Simulation summary

According to r²SCAN, ordered InP0.5As0.5 (P-4m2, No. 115) has an E_f of -0.38 eV/atom.
At the GGA-PBEsol level, half-Heusler SnPdHf shows a mass per unit volume of 10.84 g cm⁻³, a nearest-neighbor distance averaged over all atoms of 2.718 Å, an a of 6.277 Å and a Hf–neighbour distance averaged over the 4 closest atoms of 2.718 Å. When SnPdHf (F-43m) is measured, a = 6.299 Å (diffraction).
According to GGA-PBE, Cd2Mn2AsPI2 (P3m1, No. 156) (m/n superlattice, m = 1, n = 1) has a net spin moment of 1.06 Bohr magnetons per atom.
At the MACE-MPA-0 (machine-learned potential) level, Cu4O2SeS (P21, No. 4) (m/n superlattice, m = 2, n = 2) (remark: doubtful) shows a bulk elastic modulus of 85 GPa.
According to GGA-PBE, PtMnTeSe (Pma2, No. 28) (m/n superlattice, m = 2, n = 2) has a net spin moment of 0.86 Bohr magnetons per atom.
According to r2SCAN+rVV10, a sheet of BiSbSe3 (parallel-stacked bilayer with Se directly above non-interfacial Se) (remark: doubtful) has an E_vac − E_CBM of 4.93 eV.
According to PET-OMat-S+D3(BJ) (machine-learned potential), Cs2V2I3Br3 (P-6m2) (1 + 1 superlattice) has a bulk elastic modulus of 15 GPa.
At the AM05 level, Mo2W (Fmmm, No. 69) shows a density of states within about 0.4 eV of the Fermi energy of 0.592 states/eV per atom.